Computed values

PET-MAD-S 1.6 (machine-learned potential) gives Al5AsSb4 (R3m) a lowest ω_opt(Γ) (< 0 if imaginary) of 38.82 cm⁻¹, a lattice thermal conductivity at 300 K, averaged over x, y and z of 30.98 W/mK, an in-plane (⊥ c) lattice thermal conductivity at 300 K of 33.99 W/mK and a direction-averaged lattice contribution to the thermal conductivity at 300 K with every element isotopically pure of 31.60 W/mK.
DD-r2SCANH predicts that La2MgSiO6 (I4/m) has a calculated E_g^dir of 5.891 eV.
HSE06 hybrid DFT predicts that CaTi2O4-type magnesium aluminum oxide has a unit-cell edge length a of 2.772 angstrom, a length of lattice vector b of 9.158 angstrom, a cell parameter along the c axis of 9.359 angstrom, a mass density of 3.977 g cm⁻³, an average nearest-neighbor distance of 1.897 angstrom and an average nearest-neighbor distance around Al (CN = 6) of 1.916 angstrom. Experiment gives it a = 2.79, b = 9.213, c = 9.397 Å (single crystal, single-crystal X-ray diffraction, on the paper's own axes). Experiment gives MgAl2O4 (spinel, Fd-3m) a density of 3.59 g/cm³ (ceramic).
DFT (PBEsol) gives KC2N2I (C2/m) a direction-averaged optical dielectric constant of 2.630 and a n_avg (long-wavelength limit, mean over directions) of 1.622.